According to GGA-PBE, V substituting for Zr (8-fold site) in Zr3GeO8 (I-42m) (1 in 6) (remark: doubtful: it includes the strain energy of another functional's geometry) has a substitution energy of 4.87 eV.

At the GGA-PBEsol level, the (10-10) surface of nickeline (NiAs) (P63/mmc) (15.6 Å film) shows a workfunction of 4.92 eV.

According to GGA-PBE, the (110) surface of Ti2Cd (I4/mmm) (6.1 Å film) has an electronic density of states near the Fermi level (within about 0.2 eV) of 1.843 states/eV per atom.

At the PET-MAD-S 1.6 (machine-learned potential) level, Pb$_2$SSe (P4/mmm) shows an atomic volume of 28.2 Å3/atom.

At the HSE06@PBE level, the (110) surface plane of Sn$_7$S$_2$Se$_5$ (C2/m) (8.1 Å film) shows a calculated VBM–CBM gap of 1.23 eV.

According to PBE+D3(BJ), a sheet of MoWS4 (C2/m) (2 layers) has a cleaving energy of 0.56 J m⁻².

According to vdW-DF-cx, the (100) surface of YFe2B2 (I4/mmm) (3.6 Å film) (remark: doubtful: it includes the strain energy of another functional's geometry) has a surface energy γ of 2.77 J m⁻².

At the PBE+SOC level, InI (Cmcm) shows a calculated minimum direct band gap of 1.301 eV.

At the PET-MAD-S 1.6 (machine-learned potential) level, a neutral S-on-Ta antisite (next to 6 Se) in TaNbSSe3 (P3m1) (36-atom cell, from the pure elements) (remark: doubtful: it includes the strain energy of another functional's geometry) shows a defect formation enthalpy ΔH$_f$ of 4.52 eV.

According to GGA-PBEsol, the (110) surface plane of BiTaO$_4$ (I4$_1$/amd) (7.9 Å film) has a calculated minimum direct band gap of 3.055 eV. When bulk BiTaO4 (P-1) is measured, the band gap is 3.06 eV (powder, UV-vis diffuse reflectance).

According to PBE+D3(BJ), the (11-20) surface of CdZnS2 (R3m) (8.0 Å film) has a calculated VBM–CBM gap of 2.20 eV.

According to r²SCAN, BaSr$_2$Ti$_3$O$_9$ (P$\bar{3}$m1) (remark: doubtful: the cell and its end members may not have kept one structure) has a BaTiO$_3$–SrTiO$_3$ mixing energy (Pm$\bar{3}$m endmembers as reference) of 4.802 meV/atom.

According to GGA-PBEsol, the (110) surface of L10 NiFe (P4/mmm) (8.9 Å film) has a workfunction of 4.36 eV.

At the PBEsol+D3(BJ) level, the (001) surface plane of Cs$_3$HF$_2$ (Immm) (6.4 Å film) shows an IP of 3.59 eV.

According to LDA, a neutral Te vacancy (next to 3 Ge and 3 Y) in Ge2Y2Te5 (P-3m1) (36-atom cell) has a calculated E$_{gap}$ (HOMO-LUMO) of 0.686 eV.

According to GGA-PBE, the (100) surface plane of ZrTiO$_4$ (C2/m) (5.2 Å film) has a surface energy γ of 0.84 J m⁻².